Simulation summary

Task: estimate the DFT-HSE06 result for CuMn$_{3}$Ag$_{2}$ [Pm].
Answer: V/N 16.4 Å³ per atom

Task: estimate the PET-MAD-S 1.6 (machine-learned potential) result for Rb2CaMgSb2 [I4mm].
Answer: V/N 37.3 Å³ per atom

Q: What does r²SCAN+rVV10 give for SnMgSe$_{2}$ [Pmmn]?
A: The V/N is 28.2 Å³ per atom.

Q: What does DFT-PBEsol give for ordered Ge$_{1.5}$Sn$_{1.5}$C$_{2}$ [R3m]?
A: The V/N is 16.1 Å³ per atom.

Task: estimate the DFT-r2SCAN result for LaPd [Cmcm].
Answer: V/N 25.6 Å³ per atom

Q: What does GFN1-xTB (tight binding) give for Cu$_{6}$Ge [R$\bar{3}$m]?
A: The V/N is 14.6 Å³ per atom.

Q: What does DFT-r2SCAN give for Ti$_{3}$Sb [Cmcm]?
A: The V/N is 17.6 Å³ per atom.
In the lab, Ti3Sb (Pm-3n) shows a volume of 17.76 Å³/atom (diffraction).

Q: What does DFT-HSE06 give for ordered Ga$_{0.25}$Al$_{0.75}$Sb$_{0.25}$As$_{0.75}$ [P3m1] (+1.2% biaxial strain in the (0001) plane)?
A: The V/N is 24.9 Å³ per atom.

Q: What does MACE-MPA-0 (machine-learned potential) give for Ag4Hg2Si2SeSTe6 [P1]?
A: The V/N is 30.8 Å³ per atom.

Q: What does r²SCAN+rVV10 give for TiPtSe2Te2 [P-3m1]?
A: The V/N is 24.3 Å³ per atom.

Task: estimate the r²SCAN+rVV10 result for PbBiSbTe$_{4}$ [P2$_{1}$/m].
Answer: V/N 34.2 Å³ per atom

Task: estimate the PET-OMAD-S (machine-learned potential) result for ordered Mg$_{0.5}$Cd$_{0.5}$Zn$_{2}$Rh$_{4}$Si [I4/mmm].
Answer: V/N 13.4 Å³ per atom